Te-I by PBE -> calculated VBM–CBM gap 0.00 eV; vs measured: band gap = 0.33 eV
HfNiGeSi (Pmn21) by PBEsol -> calculated VBM–CBM gap 0.00 eV
YSc2N3 (Cmcm), (001) surface, 7.0 Å film by B3LYP -> calculated VBM–CBM gap 1.80 eV
HfSnO4 (Pmn21) by HSE06@PBE -> calculated VBM–CBM gap 4.09 eV
SnPtSe3S, sheet by HSE06 -> calculated VBM–CBM gap 1.55 eV
TlBiSe2 (R-3m) by HSE03 -> calculated VBM–CBM gap 0.53 eV
RbAlO2 (Pna21), (010) surface, 4.0 Å film by HSE06@PBE -> calculated VBM–CBM gap 3.77 eV
HfTiN2BrCl (Pm) by HSE06 -> calculated VBM–CBM gap 2.15 eV
Sr2Sb2BiP (Imma) by HSE06 -> calculated VBM–CBM gap 0.00 eV
(10-10) wurtzite SiC surface, 8.0 Å film, hydrogen-capped by PBEsol+D3(BJ) -> calculated VBM–CBM gap 2.84 eV; vs measured: bulk SiC (2H, P63mc): band gap = 3.3 eV (indirect)
AlGaPAs (Cm) by r²SCANh -> calculated VBM–CBM gap 2.08 eV
(11-20) AuAgAl surface (R3m), 4.4 Å film by LDA -> calculated VBM–CBM gap 0.00 eV
Bi3SbS2Te4 (Cm), sheet, 1 layer by r²SCAN+D3(BJ) -> calculated VBM–CBM gap 1.19 eV
RhAsI (P3m1), sheet, 2 layers by PBEsol -> calculated VBM–CBM gap 0.00 eV
InSb by HSE06 -> calculated VBM–CBM gap 0.41 eV; vs measured: band gap = 0.23 eV (zinc blende, literature experimental data extrapolated to 0 K)
ZrGeO4 (I41/a) by HSE06 -> calculated VBM–CBM gap 5.72 eV